r²SCAN predicts that ordered In₀.₅Ga₀.₅P in P-4m2 (with the lattice vectors of InGaAs₂) has a mean distance to the closest neighbouring atom of 2.518 Å and a mean distance d_avg of the 4 nearest atoms from the P site of 2.552 Å.
GGA-PBE predicts that Ag₅CuSn₂ in Pm ((001)-plane biaxial strain: +2%) (remark: doubtful) has a half-trace of the in-plane stress tensor (compression negative) of 2.309 GPa.
GGA-PBEsol predicts that CoFe in Pm-3m (ε_[111] = +2%, uniaxial) has a unit-cell edge length a of 2.808 Å, a mass per unit volume of 8.613 g/cm3, a mean distance to the closest neighbouring atom of 2.418 Å, a shortest Co–X distance (X in the first shell) of 2.418 Å, a distance from cobalt to the furthest atom in its first coordination sphere of 2.471 Å and a ⟨ε⊥⟩ of -0.442 %. In the lab, unstrained CoFe (CsCl type, Pm-3m) shows a = 2.857 Å. In the lab, unstrained CoFe (wairauite, Pm-3m) shows a density of 8.23 g/cm³ (calculated from X-ray cell).
r²SCAN predicts that MoSe₉W₂ in Cmmm has a mass per unit volume of 5.041 g/cm3, a mean distance to the closest neighbouring atom of 2.459 Å, a unit-cell edge length a of 9.543 Å, a unit cell dimension b of 16.52 Å, a lattice parameter c of 4.906 Å and a mean distance d_avg of the 2 nearest atoms from the Se site of 2.467 Å.
GGA-PBE predicts that Cd₂Se₃Zn in I-4m2 ((001)-plane biaxial strain: +1%) has a theoretical VBM–CBM gap of 0.61 eV. In experiments on unstrained Cd2Se3Zn (alloy, P63mc), the band gap is 1.99 eV (295 K, photoluminescence).
HSE06 predicts that TiS₂ (titanium disulfide) in P-3m1 (with the lattice vectors of SnS₂) has a theoretical VBM–CBM gap of 1.05 eV. In the lab, unstrained TiS2 (CdI2 type, P-3m1) shows a band gap of 0.3 eV (single crystal).
GGA-PBE predicts that SnSi5C6 in P3m1 has a harmonic mean of the directional hole effective masses of 0.607 m_e.
PBE+D3(BJ) predicts that SiGeN2F2 in Cmmm has a V/N of 10.2 A^3/atom.
GGA-PBE predicts that ordered Ba₀.₅Sr₀.₅Zr₀.₅Ti₀.₅O₃ in P4₂/m (remark: doubtful) has a harmonic mean of the directional hole effective masses of 1.257 m_e.
GGA-PBEsol predicts that ordered Ge₂.₅Si₀.₅N₄ in Pm ((100)-plane biaxial strain: +2%) has a theoretical VBM–CBM gap of 2.19 eV.
GGA-PBE gives K₂Se₃ (potassium triselenide) in Cmc2₁ (ε_biax = -3% in the (010) plane, all other strains zero) a harmonic mean of the directional hole effective masses of 1.427 m_e, an E(ε) − E(0) of 8.746 meV per atom and a half-trace of the in-plane stress tensor (compression negative) of -1.352 GPa.
GGA-PBEsol gives Cu2InGaO4 in P-3m1 an electron band mass of 0.47 m_e.
PBE+D3(BJ) predicts that SbSe₄V in P-6m2 (ε_[11-20] = -0.5%, uniaxial) has a V/N of 22.2 A^3/atom.
GGA-PBE gives Sr2NbWO6 in P4/m (at 8 GPa) an average DOS within approximately ±0.2 eV of the Fermi level of 0.242 states/eV per atom.
PET-MAD-S 1.6 (machine-learned potential) gives IrRu₃ in Pmm2 ((010)-plane biaxial strain: +0.75%) an E(ε) − E(0) of 2.594 meV per atom and a half-trace of the in-plane stress tensor (compression negative) of 3.969 GPa.
GGA-PBE gives LiMoTa₂ in Fm-3m (remark: doubtful) an average Fermi velocity of 3.672 10⁵ m/s.